Computed values

Q: What does PBE+D3(BJ) give for Nb1 S1 Se1 in P1̄?
A: The calculated band gap is 0.0 eV.

Q: What does HSE06 give for cubic antiperovskite Ca3GeO in Pm-3m?
A: The calculated band gap is 0.5 eV.
Experiment gives Ca3GeO (Imma) an optical gap of 0.8 eV (from a Tauc plot for a direct gap, at room temperature, by diffuse reflectance, on a pressed powder).

Task: estimate the PBE+D3(BJ) result for Na1 O2 P1 in Imm2.
Answer: calculated band gap 2.0 eV

Task: estimate the PBE result for a (100) thin film of Co1 Rh1 (approximately 8 Å in thickness, {0001}-oriented with respect to the parent hexagonal axes).
Answer: calculated band gap 0.0 eV